Calculated properties

Task: estimate the HISS result for orthorhombic AlFeMn2Ta2 (Cmcm, #63).
Answer: magnetization M 1.10 μB/atom

Task: estimate the PBEsol result for orthorhombic HgTa3N (Cmcm, #63).
Answer: heat of formation -0.47 eV per atom

Q: What does mBEEF give for MnCo2Al (P4/mmm) (remark: doubtful: it includes the strain energy of another functional's geometry)?
A: The energy relative to the Fm-3m ordering is 28.27 meV/atom.

Task: estimate the HSE06 result for cubic Al4ZrNb (F-43m, #216).
Answer: theoretical band-gap energy 0.00 eV

Task: estimate the r2SCAN result for orthorhombic MoP2 (Cmc2_1, #36) (-0.75% uniaxial strain along [100]).
Answer: longest center-to-vertex distance in the P coordination polyhedron 2.161 angstrom and mean ε_trans 0.160 %

Task: estimate the MACE-MPA-0 (machine-learned potential) result for CuHf (Pm-3m) (remark: without LO-TO splitting).
Answer: highest phonon wavenumber at q = 0 (without LO–TO splitting) 119 cm^-1

Task: estimate the r2SCAN result for tetragonal ZrHf5Sc2N8 (I4/mmm, #139) (at 2 GPa).
Answer: electronic density of states near the Fermi level (within about 0.4 eV) 0.275 states/eV per atom

Task: estimate the r2SCAN result for rhombohedral Sn2Sc3N4 (R-3m, #166).
Answer: heat of formation -0.95 eV per atom

Task: estimate the r2SCAN result for YScOS2 (P4/nmm) (remark: doubtful: the gap is so narrow that the bands may be inverted).
Answer: harmonic mean of the directional hole effective masses 0.920 m0

Q: What does SOGGA give for Pt4CuZn3 (I4/mmm) (+1.5% biaxial strain in the (110) plane)?
A: The electronic density of states near the Fermi level (within about 0.2 eV) is 0.288 states/eV per atom.

Q: What does PBEsol give for monoclinic LiAs3O8 (C2/m, #12) (-3% biaxial strain in the (001) plane)?
A: The conduction-band effective mass is 0.53 m0.

Task: estimate the rev-vdW-DF2 result for monoclinic Pt3SnS8 (C2/m, #12) (+2.4% biaxial strain in the (100) plane) (remark: doubtful: the gap is so narrow that the bands may be inverted).
Answer: conduction-band effective mass 0.35 m0

Task: estimate the PBEsol result for orthorhombic GeBi2S2Te2 (Pmm2, #25).
Answer: theoretical band-gap energy 0.00 eV

Task: estimate the LDA result for orthorhombic Cu4Au5Pd (Cmmm, #65).
Answer: electronic density of states near the Fermi level (within about 0.2 eV) 0.277 states/eV per atom

Task: estimate the LDA result for CI3F (Pnma) (at 6 GPa).
Answer: harmonic mean of the directional hole effective masses 0.797 m0

Q: What does r2SCAN give for rhombohedral CdCo3Ca2 (R-3m, #166) (spins up-up-down)?
A: The electronic density of states near the Fermi level (within about 0.2 eV) is 0.628 states/eV per atom, the spin polarisation near the Fermi level is -17.86 % and the largest local magnetic moment (spin contribution) is 1.853 μ_B.

Task: estimate the PET-MAD-S 1.6 (machine-learned potential) result for orthorhombic PtLa2 (Pnma, #62).
Answer: VRH shear modulus G 15.57 GPa, VRH Young's modulus 42.57 GPa, Poisson's ratio (Hill) 0.367, longitudinal acoustic velocity (polycrystalline average) 2.831 km s⁻¹, shear sound speed (polycrystalline) 1.297 km s⁻¹ and Debye temperature from elastic wave velocities 142.8 K

Task: estimate the r2SCAN result for monoclinic Y4PSe2Te (P2/m, #10).
Answer: heat of formation -1.91 eV per atom

Task: estimate the MACE-MPA-0 (machine-learned potential) result for tetragonal BiNi6Ti (P4/mmm, #123) (remark: without LO-TO splitting).
Answer: highest phonon wavenumber at q = 0 (without LO–TO splitting) 270 cm^-1

Task: estimate the MS2 result for trigonal W2BaO6 (P-31m, #162) (remark: doubtful: it includes the strain energy of another functional's geometry).
Answer: heat of formation -2.30 eV per atom

Task: estimate the mBEEF result for rhombohedral SnAu5 (R32, #155) (remark: doubtful: the k-mesh, or the interpolation on it, may be too coarse).
Answer: electronic density of states near the Fermi level (within about 0.2 eV) 0.269 states/eV per atom

Q: What does PBEsol give for monoclinic AlMg2NaSeS3 (Cm, #8) (+2% biaxial strain in the (010) plane)?
A: The V/N is 23.6 A^3/atom.

Q: What does PBEsol give for Ta3PbC (Cmcm)?
A: The V/N is 16.6 A^3/atom.

Q: What does rSCAN give for tetragonal Hf3Ge2 (P4/mbm, #127) (at 10 GPa)?
A: The theoretical band-gap energy is 0.00 eV.
Experiment gives Hf3Ge2 (P4/mbm) at ambient pressure a band gap of 0 eV (metallic, no gap).

Q: What does PBEsol+DMFT give for hcp Ru (P6_3/mmc, #194) (+0.8% biaxial strain in the (0001) plane)?
A: The max. long-lived d moment (PM state) is 0.087 μ_B, the instantaneous d-shell moment (maximum over sites) is 1.589 μ_B and the quasi-particle mass in units of the bare band mass is 1.189.

Task: estimate the PBEsol result for tetragonal Pd5MnCd4 (P4/mmm, #123) (spins alternating (110) planes).
Answer: density ρ 10.77 g/cm^3 and mean nearest-neighbour distance 2.758 angstrom

Q: What does HSE06 give for orthorhombic MgRb2IBr3 (Immm, #71)?
A: The longest center-to-vertex distance in the I coordination polyhedron is 2.894 angstrom.

Q: What does PBEsol give for Mg2SnO4 (C2/m) (+0.75% uniaxial strain along [100]) (remark: doubtful)?
A: The harmonic mean of the directional hole effective masses is 2.640 m0.

Q: What does r2SCAN give for Mn7PdN2 (P4/mmm) (remark: not the ground state; doubtful: the cells may be in different spin or electronic states, so their differences needn't come from the stated change)?
A: The electronic density of states near the Fermi level (within about 0.2 eV) is 0.695 states/eV per atom, the spin polarisation near the Fermi level is 30.11 % and the largest local magnetic moment (spin contribution) is 3.171 μ_B.

Q: What does PBEsol give for tetragonal Sn4AlLi3La2 (P-4m2, #115) (on the lattice of La2Ag3AlSn4)?
A: The theoretical band-gap energy is 0.00 eV.

Q: What does PET-OMat-S (machine-learned potential) give for monoclinic ordered Ta0.25Nb0.75P (P2_1/m, #11) (at 3 GPa)?
A: The V/N is 16.3 A^3/atom.

Q: What does PET-OMat-S (machine-learned potential) give for ZnCu2Al2S6 (P1)?
A: The bulk modulus K is 44 GPa.